{"formula": "trigonal PbTiScN", "sg": "P-3m1, no. 164", "case": "P-3m1 order with 17% unlike pairs", "xc": "DFT (PBEsol)", "density of states within about 0.4 eV of the Fermi level [states/eV per atom]": 0.514, "energy relative to the P-3m1 order with 0% unlike pairs [meV/atom]": 6.644}
{"formula": "tetragonal diplatinum silicide", "xc": "DFT (r2SCAN)", "volume [Å³/atom]": 15, "lab value": "volume = 15.49 Å³/atom (diffraction)"}
{"formula": "orthorhombic AlMg2Si2", "sg": "Immm, no. 71", "xc": "DFT (PBEsol)", "lowest optical phonon at the zone centre (negative if imaginary) [cm⁻¹]": 116.2}
{"formula": "trigonal ZrHf2Cu6As6", "sg": "P-31m, no. 162", "xc": "WC", "density of states within about 0.4 eV of the Fermi level [states/eV per atom]": 0.202}
{"formula": "cubic Ni6Hf2B", "sg": "Fm-3m, no. 225", "xc": "PET-OMat-S (machine-learned potential)", "energy of formation [eV/atom]": -0.4}
{"formula": "rhombohedral Ni4Ca4Si3Ge", "sg": "R3, no. 146", "case": "+4.5% biaxial strain in the (0001) plane", "xc": "OFR2", "computed band gap [eV]": 0.0}
{"formula": "trigonal zinc(II) selenide", "sg": "P-3m1, no. 164", "xc": "r2SCAN+rVV10", "volume [Å³/atom]": 23, "lab value": "ZnSe (F-43m): volume = 22.76 Å³/atom (diffraction)"}
{"formula": "Pd9NiAg2", "sg": "P4/mmm", "xc": "DFT (PBEsol)", "volume [Å³/atom]": 15}